Calculated properties

According to PBE, KCu₂NbSe₄ [Ama2, #40] (at 2 GPa) has a cell length a of 7.572 angstrom, a unit-cell parameter b of 18.55 angstrom, a unit-cell parameter c of 5.641 angstrom, a D_calc of 4.820 g/cm^3, a mean nearest-neighbour (NN) spacing of 2.537 angstrom and a minimum first-shell distance around Cu of 2.426 angstrom. When KCu2NbSe4 (Ama2) is measured, a = 7.645, b = 18.791, c = 5.663 Å (diffraction, on the paper's own axes).

At the r2SCAN level, W₂MoSi₆ [C2/m, #12] (+1% biaxial strain in the (010) plane) shows a cell length a of 8.527 angstrom, a unit-cell parameter b of 3.192 angstrom, a unit-cell parameter c of 9.728 angstrom, a D_calc of 8.574 g/cm^3, a mean nearest-neighbour (NN) spacing of 2.604 angstrom and a minimum first-shell distance around Si of 2.596 angstrom.

According to PBEsol, A15 V₃Pt [Pm3̄n, #223] has a cell length a of 4.754 angstrom, a D_calc of 10.75 g/cm^3 and a mean nearest-neighbour (NN) spacing of 2.447 angstrom. In experiments on it, a = 4.808 Å (cubic).

According to PBEsol, CuGaCl₄ [Cmmm, #65] (at 2 GPa) has a cell length a of 7.787 angstrom, a unit-cell parameter b of 8.459 angstrom, a unit-cell parameter c of 3.519 angstrom, a D_calc of 3.941 g/cm^3, a mean nearest-neighbour (NN) spacing of 2.359 angstrom and a minimum first-shell distance around Cu of 2.356 angstrom.

At the PBEsol level, Ge3C [P3m1] (-1.6% uniaxial strain along [11-20]) shows a cell length a of 3.613 angstrom, a unit-cell parameter c of 12.13 angstrom, a D_calc of 5.631 g/cm^3, a mean nearest-neighbour (NN) spacing of 2.140 angstrom, a minimum first-shell distance around C of 1.992 angstrom and a distance from C to its farthest first-shell neighbor of 2.173 angstrom.

At the PBEsol level, a sheet of bismuth telluride shows a cell length a of 4.337 angstrom, a mean nearest-neighbour (NN) spacing of 3.076 angstrom and a thickness d from the bottommost to the topmost atom of 7.507 angstrom.

According to PBEsol, CoFe₃ [P4/mmm, #123] (+0.75% biaxial strain in the (001) plane) has a cell length a of 2.817 angstrom, a unit-cell parameter c of 5.575 angstrom, a D_calc of 8.497 g/cm^3, a mean nearest-neighbour (NN) spacing of 2.430 angstrom, a minimum first-shell distance around Co of 2.428 angstrom and a distance from Co to its farthest first-shell neighbor of 2.428 angstrom.

At the PBEsol level, CoNi₄Si₁₀ [Immm, #71] (-2% biaxial strain in the (100) plane) shows a cell length a of 3.868 angstrom, a unit-cell parameter b of 5.233 angstrom, a unit-cell parameter c of 18.61 angstrom, a D_calc of 5.064 g/cm^3, a mean nearest-neighbour (NN) spacing of 2.278 angstrom and a minimum first-shell distance around Ni of 2.277 angstrom.

According to PBEsol, W3Mo [P2/m] (+0.75% uniaxial strain along [100]) has a cell length a of 2.757 angstrom, a unit-cell parameter b of 4.435 angstrom, a unit-cell parameter c of 5.211 angstrom, a D_calc of 17.14 g/cm^3, a mean nearest-neighbour (NN) spacing of 2.721 angstrom and a minimum first-shell distance around W of 2.720 angstrom.

At the PBEsol level, PZO [Amm2, #38] (+1.5% uniaxial strain along [010]) shows a cell length a of 4.102 angstrom, a unit-cell parameter b of 5.951 angstrom, a unit-cell parameter c of 5.959 angstrom, a D_calc of 7.908 g/cm^3, a mean nearest-neighbour (NN) spacing of 2.098 angstrom and a minimum first-shell distance around Pb of 2.347 angstrom. Measurements on PbZrO3 (Amm2) find a = 4.134, b = 5.89, c = 5.897 Å (diffraction, on the paper's own axes). Measurements on unstrained PbZrO3 (Pbam) find a density of 8.3 g/cm³.

At the PBE level, CaPbTi₂O₆ [P4mm, #99] (at 5 GPa) shows a cell length a of 3.868 angstrom, a unit-cell parameter c of 8.024 angstrom, a D_calc of 6.072 g/cm^3, a mean nearest-neighbour (NN) spacing of 2.010 angstrom, a minimum first-shell distance around Ca of 2.450 angstrom and a distance from Ca to its farthest first-shell neighbor of 2.450 angstrom.

At the r2SCAN level, AgCu₄NiSn₂ [Pm, #6] (+0.8% biaxial strain in the (010) plane) shows a cell length a of 4.870 angstrom, a unit-cell parameter b of 4.319 angstrom, a unit-cell parameter c of 5.585 angstrom, a D_calc of 9.307 g/cm^3, a mean nearest-neighbour (NN) spacing of 2.630 angstrom and a minimum first-shell distance around Sn of 2.646 angstrom.

At the PBE level, BeEr₃CrS₇ [P6₃, #173] shows a cell length a of 9.494 angstrom and a unit-cell parameter c of 6.003 angstrom.

At the PBE level, LaMn₂Ge₂C [P4/mmm, #123] shows a cell length a of 3.981 angstrom, a unit-cell parameter c of 5.620 angstrom, a D_calc of 7.571 g/cm^3 and a mean nearest-neighbour (NN) spacing of 2.293 angstrom.

According to PBEsol, KCoO₂ [Cmme, #67] (-1% biaxial strain in the (110) plane) has a cell length a of 5.251 angstrom, a unit-cell parameter b of 5.331 angstrom, a unit-cell parameter c of 7.809 angstrom, a D_calc of 3.951 g/cm^3, a mean nearest-neighbour (NN) spacing of 2.026 angstrom and a minimum first-shell distance around Co of 1.735 angstrom. As measured, unstrained KCoO2 (tetragonal, P4/nmm) has a density of 3.65 g/cm³ (powder, directly measured, not X-ray density).

At the r2SCAN level, Y3Si6N11 [P4bm] shows a cell length a of 9.898 angstrom, a unit-cell parameter c of 4.849 angstrom, a D_calc of 4.120 g/cm^3, a mean nearest-neighbour (NN) spacing of 1.811 angstrom, a minimum first-shell distance around Si of 1.674 angstrom and a distance from Si to its farthest first-shell neighbor of 1.751 angstrom.

At the PBE+U level, K₂ZnMnF₇ [Imma, #74] shows a cell length a of 7.719 angstrom, a unit-cell parameter b of 10.82 angstrom and a unit-cell parameter c of 8.025 angstrom.

According to r2SCAN, zinc sulphide [P3m1, #156] has a cell length a of 3.809 angstrom, a unit-cell parameter c of 24.90 angstrom, a D_calc of 4.138 g/cm^3 and a mean nearest-neighbour (NN) spacing of 2.333 angstrom. In the lab, ZnS (phase not stated) shows a density of 4.088 g/cm³ (single crystal, 300 K).

According to PBE+U, Sr₅Cr₂VO₁₀ [I4mm, #107] has a cell length a of 5.411 angstrom and a unit-cell parameter c of 17.64 angstrom.

At the PBE+D3(BJ) level, titanium disulfide [P3̄m1, #164] (-3% biaxial strain in the (0001) plane) shows a cell length a of 3.256 angstrom, a unit-cell parameter c of 5.580 angstrom, a D_calc of 3.629 g/cm^3, a mean nearest-neighbour (NN) spacing of 2.387 angstrom, a minimum first-shell distance around S of 2.387 angstrom and a distance from S to its farthest first-shell neighbor of 2.387 angstrom. As measured, unstrained TiS2 (C6, P-3m1) has a density of 3.27 g/cm³. As measured, unstrained TiS2 (CdI2 type, P-3m1) has a = 3.4, c = 5.69 Å.

According to PBE, WTi3Si4 [Pmm2] (-0.5% biaxial strain in the (001) plane) has a cell length a of 2.996 angstrom, a unit-cell parameter b of 8.115 angstrom, a unit-cell parameter c of 4.886 angstrom, a D_calc of 6.148 g/cm^3, a mean nearest-neighbour (NN) spacing of 2.620 angstrom and a minimum first-shell distance around Ti of 2.613 angstrom.

According to PBEsol, GeSnMgO₃ [Pmm2, #25] (at 12 GPa) has a cell length a of 3.160 angstrom, a unit-cell parameter b of 14.13 angstrom, a unit-cell parameter c of 3.194 angstrom, a D_calc of 6.139 g/cm^3, a mean nearest-neighbour (NN) spacing of 2.013 angstrom and a mean distance d_avg of the 5 nearest atoms from the Ge site of 2.267 angstrom.

At the LDA level, HfZr₃O₈ [C222, #21] (-1.5% biaxial strain in the (100) plane) shows a cell length a of 5.721 angstrom, a unit-cell parameter b of 10.39 angstrom, a unit-cell parameter c of 5.529 angstrom, a D_calc of 5.862 g/cm^3, a mean nearest-neighbour (NN) spacing of 2.044 angstrom and a minimum first-shell distance around Zr of 2.050 angstrom.

At the PBE level, Mo₃Nb₃Al₂C₄ [P3̄m1, #164] (-1.5% uniaxial strain along [11-20]) shows a cell length a of 3.078 angstrom, a unit-cell parameter c of 19.00 angstrom, a D_calc of 7.192 g/cm^3, a mean nearest-neighbour (NN) spacing of 2.254 angstrom, a minimum first-shell distance around Al of 2.801 angstrom and a distance from Al to its farthest first-shell neighbor of 3.078 angstrom.

According to r2SCAN, LuScSi₂O₇ [C2, #5] (C2 order with 100% unlike pairs) has a cell length a of 6.653 angstrom, a unit-cell parameter b of 8.658 angstrom, a unit-cell parameter c of 4.700 angstrom, a D_calc of 4.868 g/cm^3 and a mean nearest-neighbour (NN) spacing of 1.723 angstrom.

At the r2SCAN level, cubic potassium bismuthide shows a cell length a of 8.602 angstrom, a D_calc of 3.405 g/cm^3 and a mean nearest-neighbour (NN) spacing of 3.725 angstrom. As measured, it has a = 8.805 Å (BiF3 type, high-temperature phase, above 673 K). As measured, K3Bi (hexagonal, P63/mmc) has a density of 2.98 g/cm³ (calculated (X-ray) density).

According to PBE+D3(BJ), WS2 [P63/mmc] (+1.2% biaxial strain in the (0001) plane) has a cell length a of 3.191 angstrom, a unit-cell parameter c of 12.09 angstrom, a D_calc of 7.725 g/cm^3, a mean nearest-neighbour (NN) spacing of 2.415 angstrom, a minimum first-shell distance around S of 2.415 angstrom and a distance from S to its farthest first-shell neighbor of 2.415 angstrom. Measurements on unstrained WS2 (2H, P63/mmc) find a = 3.154 Å. Measurements on unstrained WS2 (C7, P63/mmc) find a density of 7.5 g/cm³.

According to PBE+D3(BJ), BiSb₃SeTe₅ [Cm, #8] (+1.2% biaxial strain in the (100) plane) has a cell length a of 19.68 angstrom, a unit-cell parameter b of 4.307 angstrom, a unit-cell parameter c of 7.472 angstrom, a D_calc of 6.824 g/cm^3, a mean nearest-neighbour (NN) spacing of 2.983 angstrom and a minimum first-shell distance around Sb of 2.823 angstrom.

According to PBEsol, monoclinic indium germanate (-1% uniaxial strain along [001]) has a cell length a of 6.676 angstrom, a unit-cell parameter b of 8.908 angstrom, a unit-cell parameter c of 4.911 angstrom, a D_calc of 5.662 g/cm^3, a mean nearest-neighbour (NN) spacing of 1.822 angstrom and a minimum first-shell distance around Ge of 1.732 angstrom. Measurements on In2Ge2O7 (C2/m) find a = 6.647, b = 8.773, c = 4.918 Å (300 K, X-ray diffraction, on the paper's own axes).

According to PBEsol, 312 MAX phase Ti₃C₂Ge has a cell length a of 3.063 angstrom, a unit-cell parameter c of 17.72 angstrom, a D_calc of 5.540 g/cm^3, a mean nearest-neighbour (NN) spacing of 2.200 angstrom, a minimum first-shell distance around C of 2.073 angstrom and a distance from C to its farthest first-shell neighbor of 2.176 angstrom. Measurements on it find a = 3.077, c = 17.76 Å (Ti3SiC2 type) and a density of 5.55 g/cm³ (theoretical density from lattice parameters).

According to PBEsol, BaPbZr₂O₆ [Pmm2, #25] (-1% biaxial strain in the (001) plane) has a cell length a of 4.123 angstrom, a unit-cell parameter b of 8.241 angstrom, a unit-cell parameter c of 4.238 angstrom, a D_calc of 7.183 g/cm^3, a mean nearest-neighbour (NN) spacing of 2.167 angstrom and a minimum first-shell distance around Ba of 2.825 angstrom.

According to PBE, WMo₄As₃P₂ [Cm, #8] (+2% biaxial strain in the (010) plane) has a cell length a of 14.66 angstrom, a unit-cell parameter b of 3.253 angstrom, a unit-cell parameter c of 6.762 angstrom, a D_calc of 8.846 g/cm^3, a mean nearest-neighbour (NN) spacing of 2.507 angstrom and a minimum first-shell distance around Mo of 2.484 angstrom.